First-principles data

Calculations on Ru$_{5}$Sc$_{4}$V (P4/mmm, tetragonal) with r2SCAN meta-GGA yield a volume of 16 Å³/atom.

With r2SCAN meta-GGA, we obtain for Sr2Al2SiO7 (P21) a volume of 13 Å³/atom.

Calculations on Au$_{2}$Cs$_{3}$F (Cmcm, orthorhombic) with r2SCAN meta-GGA yield a volume of 40 Å³/atom.

With r2SCAN meta-GGA, we obtain for GaHfRh$_{2}$ (I4/mmm, tetragonal) a volume of 15 Å³/atom.

Calculations on Pu$_{2}$S$_{6}$Tl$_{3}$Y (C2/m, monoclinic) with r²SCAN+rVV10 yield a volume of 27 Å³/atom.

With r²SCAN+rVV10, we obtain for C$_{10}$H$_{19}$Cl$_{2}$N$_{5}$O$_{2}$ (P2$_{1}$, monoclinic) a volume of 10 Å³/atom.

With r2SCAN meta-GGA, we obtain for Rh$_{3}$ScZr$_{2}$ (P4/mmm, tetragonal) a volume of 17 Å³/atom.

With r²SCAN+rVV10, we obtain for RbK2VSe4 (I-42m) a volume of 31 Å³/atom.

With r²SCAN+rVV10, we obtain for CsGdS$_{4}$ (P4/nbm, tetragonal) a volume of 26 Å³/atom.

Calculations on Er$_{2}$S$_{4}$Yb (Pnma, orthorhombic) with r2SCAN meta-GGA yield a volume of 23 Å³/atom.

With r2SCAN meta-GGA, we obtain for Ca$_{2}$O$_{8}$P$_{2}$Sr (R-3m, rhombohedral) a volume of 12 Å³/atom.

Calculations on CoIr2Se6 (Pnnm) with r2SCAN meta-GGA yield a volume of 19 Å³/atom.

With r²SCAN+rVV10, we obtain for AuBa$_{2}$P$_{3}$ (Fmmm, orthorhombic) a volume of 26 Å³/atom.

Calculations on CsBiBr4 (P21/c) with r²SCAN+rVV10 yield a volume of 38 Å³/atom.

Calculations on MgZn2-type Ru$_{2}$Sm with r2SCAN meta-GGA yield a volume of 18 Å³/atom. In the lab, Ru2Sm (Fd-3m) shows a volume of 18.15 Å³/atom (diffraction).

Calculations on CuH$_{4}$Li$_{2}$Na (I-42m, tetragonal) with r2SCAN meta-GGA yield a volume of 10 Å³/atom.

With r2SCAN meta-GGA, we obtain for Cs$_{4}$O$_{6}$Os (R-3c, rhombohedral) a volume of 22 Å³/atom.

Calculations on Mn$_{3}$O$_{16}$P$_{4}$Ti (Pm, monoclinic) with r²SCAN+U yield a volume of 12 Å³/atom.

Calculations on AuPd$_{6}$V$_{2}$ (C2/m, monoclinic) with r2SCAN meta-GGA yield a volume of 15 Å³/atom.

With r²SCAN+U, we obtain for CoLi$_{4}$O$_{6}$Ru (C2, monoclinic) a volume of 8 Å³/atom.

With r²SCAN+rVV10, we obtain for As$_{4}$ThUY$_{2}$ (P2/m, monoclinic) a volume of 25 Å³/atom.

With r2SCAN meta-GGA, we obtain for InNi$_{4}$Sr (F-43m, cubic) a volume of 15 Å³/atom.

With r2SCAN meta-GGA, we obtain for Co$_{2}$Ge$_{2}$Pr (I4/mmm, tetragonal) a volume of 17 Å³/atom.

Calculations on AgCaGe$_{2}$O$_{6}$ (C2/c, monoclinic) with r2SCAN meta-GGA yield a volume of 14 Å³/atom.